{"formula": "Nb2N3(100) surface", "sg": "Pnma", "case": "slab: large", "xc": "learned potential, on a structure that it relaxed and DFT didn't", "E_ads(O) from an ML potential on its own relaxed geometry without DFT relaxation [eV]": 0.585}
{"formula": "V2Cr2C3", "sg": "Cmcm", "case": "(130) surface", "xc": "DFT (r2SCAN)", "γ_surf [J/m²]": 1.92}
{"formula": "Ruddlesden-Popper Sr3Mo2O7(001) surface", "sg": "I4/mmm", "case": "slab: large", "xc": "learned potential, on a structure that it relaxed and DFT didn't", "E_ads(N) from an ML potential on its own relaxed geometry without DFT relaxation [eV]": 1.94}
{"formula": "CaPtSi3", "sg": "I4mm", "xc": "DFT (r2SCAN)", "mean atomic volume [Å3/atom]": 17.6}
{"formula": "AgSb15Si16Te48", "sg": "R3", "xc": "hybrid DFT (HSE06)", "calculated band gap Eg [eV]": 0.00}
{"formula": "Zr6AuIn(211) surface", "sg": "Pm-3", "xc": "DFT (r2SCAN)", "γ_surf [J/m²]": 1.77}
{"formula": "Mn2FeSbO6", "sg": "P21/c", "xc": "r²SCAN+U", "formation energy from the elements [eV/atom]": -1.83}
{"formula": "Ba3ZnB5O10(PO4)", "sg": "Pmn21", "xc": "DFT (r2SCAN)", "formation energy from the elements [eV/atom]": -2.83}
{"formula": "monazite-type strontium chromate", "xc": "hybrid DFT (HSE06)", "calculated band gap Eg [eV]": 4.28, "experimental value": "band gap 2.45 eV (monazite-type, optical absorption)"}
{"formula": "KNd2AgS4", "sg": "Cmcm", "xc": "r²SCAN+rVV10", "minimum CB to CB+1 separation ΔE_min around the CBM [eV]": 0.00, "lightest principal electron mass [m_e]": 0.35, "electron effective mass in the heaviest direction [m_e]": 7.22, "energy separation between the CBM and the opposite-spin conduction band edge [eV]": 0.00, "energy separation to the next conduction band at the CBM [eV]": 0.07, "minimum splitting between the top two valence bands near the VBM [eV]": 0.08}
{"formula": "SrGa2As2", "sg": "P2/m", "xc": "r²SCAN+rVV10", "crystal elongation from the Wulff construction": 1.12, "equilibrium crystal shape (ECS) flatness": 1.078, "proportion of the equilibrium particle surface occupied by the dominant facet type [%]": 67, "average surface energy γ_avg of the Wulff particle [J/m²]": 0.62, "nanoparticle formation energy (size 5 nm) [eV/atom]": -0.651, "sphericity of the Wulff shape": 0.80}
{"formula": "CaGeO3", "sg": "Cmcm", "case": "put: Y, on: Ca, density: saturated, kelvin: 300, level: hse06-edges", "xc": "py-sc-fermi, on r²SCAN's energies with HSE06's band edges", "remark": "or more", "depth of EF below the CBM at 300 K [eV]": 0.43}
{"formula": "Sc8ZrN6", "sg": "R-3", "case": "oxygen interstitial defect", "xc": "DFT (r2SCAN)", "binding energy for single-O insertion [eV]": 6.83, "ΔV_rel(O_i) [Å^3]": -5.3, "change in total magnetic moment of the cell on adding one O atom [μB]": 0.00}
{"formula": "LiSn2Se3(103) surface", "sg": "Immm", "xc": "r²SCAN+rVV10", "E_vac − EF [eV]": 4.68}
{"formula": "ZrTi2Ge", "sg": "I-4", "xc": "DFT (r2SCAN)", "net spin moment [μ_B/atom]": 0.00}
{"formula": "Ruddlesden–Popper Ba3Zr2O7(001) surface", "xc": "r²SCAN+rVV10", "semilocal electron affinity χ = E_vac − EC [eV]": 0.40, "VBM depth below vacuum (semi-local functional) [eV]": 4.14}
{"formula": "α-magnesium chloride", "sg": "R-3m", "case": "ISPIN = 1", "xc": "DFT (r2SCAN)", "calculated smallest valence-to-conduction band separation at the same k-point [eV]": 6.47, "experimental value": "MgCl2 (R-3m): band gap 9.2 eV"}
{"formula": "Ti2Ni3Rh3", "sg": "Pmmm", "case": "(112) surface", "xc": "DFT (r2SCAN)", "remark": "on (112), with the saddle 0.50 eV below the gas", "H2O dissociation barrier starting from the gas-phase molecule at the r2SCAN level [eV]": 0.00}
{"formula": "Cu3TaTe4 (copper tantalum telluride)", "sg": "I-42m", "xc": "r²SCAN+rVV10", "net spin moment [μ_B/atom]": 0.00}
{"formula": "Ag16MgCd7Si8S32", "sg": "Cm", "xc": "r²SCANh", "formation energy from the elements [eV/atom]": -0.64}
{"formula": "LaMnSbO6", "sg": "P312", "xc": "r²SCAN+U", "mean atomic volume [Å3/atom]": 13.2}
{"formula": "ThSiS", "sg": "I4/mmm", "xc": "r²SCAN+rVV10", "net spin moment [μ_B/atom]": 0.00}
{"formula": "ilmenite-type CuVO3(0001) surface", "sg": "R-3", "xc": "the study of adsorption in HSE06+D4 (starting from r²SCAN's structures)", "hydrogen adsorption energy E_ads at the HSE06-D4 level [eV]": -0.87}
{"formula": "Gd2Hf2O7", "sg": "Fd-3m", "xc": "hybrid DFT (HSE06)", "calculated band gap Eg [eV]": 4.98}